Calculated properties

| formula | space group | method | remark | result | expt. |
|---|---|---|---|---|---|
| KNi4Se2 | Cmmm, No. 65 | r²SCAN+rVV10 | - | formation energy -0.41 eV/atom | - |
| CaTiF5 | C2/c, No. 15 | r²SCAN+U | - | volume 15.0 Å³/atom | volume 14.94 Å³/atom (293 K, diffraction) |
| Rb2OsNbO6 | P63mc | DFT (r2SCAN) | - | density 6.30 g/cm³; cohesive energy 5.34 eV/atom | - |
| Cu2V2F15 | P-1 | r²SCAN+U | the magnetic order is undecided | largest atomic moment 1.14 μB; magnetisation 0.05 T | - |